## β-indium monoselenide
HSE06 results
calculated minimum direct band gap: 0.975 eV
observed: band gap 1.27 eV (300 K, optical absorption)

## boron phosphide (space group P-6m2, hexagonal)
HSE06@PBE results
calculated minimum direct band gap: 1.242 eV
observed: BP (F-43m): smallest direct gap 4.25 eV (film, photo- and electroreflectance)

## Ti3N2O3 (space group Cmcm), on the lattice of Zr3N2O3
r2SCAN+rVV10 results
calculated minimum direct band gap: 2.301 eV

## Al1 As4 In5 P2 (space group Cm, monoclinic)
HSE06+D3(BJ) results
calculated minimum direct band gap: 0.782 eV